Within PBEsol, Fe3Al2Si4 (Cmcm) is found to have a volume per atom of 12 A^3/atom. In the lab, it shows a volume of 12.81 Å³/atom (293 K, diffraction).

Mo2C (#60) was studied in HSE06+D3, where its volume per atom equals 12 A^3/atom.

Within r2SCAN, KV2O4(IO3)3 (Ima2) is found to have a formation energy of -1.3 eV atom⁻¹.

CuBiOSe (#129) was studied in HSEsol, where its formation energy equals -0.7 eV atom⁻¹.

ferberite (WFeO4) was studied in rev-vdW-DF2, where its local spin moment on Fe equals 3.27 Bohr magnetons. Experimentally, WFeO4 (P2/c) has an ordered moment of 4.75 μB (for Fe, 30 K, neutron powder diffraction).

Within revPBE, zinc-blende GaP is found to have an a of 5.542 angstrom. When GaP (F-43m) is measured, a = 5.451 Å (cubic, 300 K).

Within DD-r²SCANH, Cd2SrSb2 (#164) (structure relaxed with r2SCAN+rVV10) is found to have a calculated direct gap Eg^dir of 0.73 eV.

Within r²SCAN+D3, UAs2 (#129) is found to have an a of 3.965 angstrom and a length of lattice vector c of 8.183 angstrom. As measured, it has a = 3.962, c = 8.132 Å (Cu2Sb type).

ErPt3 (Pm-3m) was studied in vdW-DF-cx, where its a equals 4.048 angstrom. In the lab, it shows a = 4.05 Å (ordered Cu3Au type).

AlB2-type TiB2 (#191) was studied in HSE06+D3, where its formation energy equals -1.2 eV atom⁻¹. Measurements on it find a formation enthalpy of -1.1188 eV/atom (AlB2 type, 298 K).

Within PBE, pyrite-type ZnS2 is found to have a formation energy of -0.4 eV atom⁻¹.

CaCu5-type Ni5La was studied in r²SCAN+D4, where its local spin moment on Ni equals 0.49 Bohr magnetons.

Within PBE0, spinel Sn3N4 (r²SCAN-relaxed geometry) is found to have a calculated bandgap of 2.3 eV. As measured, it has a band gap of 1.6 eV (powder, soft X-ray absorption and emission spectroscopy).

HgTe (F-43m) was studied in r²SCAN+D3, where its isotropic modulus of rigidity equals 13.6 GPa, its tensile modulus (isotropic) equals 36.8 GPa, its effective isotropic Poisson ratio equals 0.356, its elastic modulus C11 equals 52.4 GPa, its elastic modulus C12 equals 37.6 GPa and its elastic modulus C13 equals 37.6 GPa. When it is measured, the shear modulus is 14.6 GPa (290 K, Hill average from single-crystal stiffnesses), the Young's modulus is 39.4 GPa (290 K, Hill average from single-crystal stiffnesses), the Poisson's ratio is 0.344 (isotropic average of measured elastic constants), the C11 is 54.8 GPa (zincblende, 290 K) and the C12 is 38.1 GPa (zincblende, 290 K).

B2 RuHf was studied in r²SCAN0, where its a equals 3.225 angstrom. As measured, it has a = 3.233 Å (diffraction).

scheelite-type MoBaO4 (#88) was studied in RPBE, where its B0 equals 46 GPa. Experimentally, it has a bulk modulus of 56 GPa (scheelite, high-pressure synchrotron powder X-ray diffraction).

wurtzite ZnS (#186) was studied in BLYP, where its elastic modulus C33 equals 123 GPa, its elastic modulus C44 equals 27.5 GPa and its elastic modulus C66 equals 31.7 GPa. Experiment gives it a C33 of 140 GPa (single crystal, ultrasonic), a C44 of 28 GPa (single crystal, ultrasonic) and a C66 of 32.4 GPa.

Within SCAN, A15 PbNb3 is found to have a volume per atom of 19 A^3/atom. When it is measured, the volume is 18.96 Å³/atom (diffraction).

Within r²SCANh, hexagonal PbPt is found to have a formation energy of -0.4 eV atom⁻¹. Experimentally, it has a formation enthalpy of -69 kJ/mol (give or take 0.034, by direct synthesis calorimetry).

sulvanite-type NbCu3Se4 was studied in r²SCAN+rVV10, where its volume per atom equals 22 A^3/atom.

Within vdW-DF-cx, α-Al3Y is found to have an a of 6.274 angstrom and a length of lattice vector c of 4.560 angstrom. Experimentally, it has a = 6.276, c = 4.582 Å (Ni3Sn type, single crystal, X-ray diffraction).

Ga5Y3O12 garnet was studied in revPBE+D3, where its calculated direct gap Eg^dir equals 3.57 eV. Measurements on it find a band gap of 6.6 eV (garnet, 298 K).

MnP-type NiSi (#62) was studied in vdW-DF3-opt2, where its volume per atom equals 12 A^3/atom. When NiSi (Pnma) is measured, the volume is 12.10 Å³/atom (diffraction).

Within r²SCAN+rVV10, SnTiRh2 (#139) is found to have an a of 4.105 angstrom and a length of lattice vector c of 7.294 angstrom.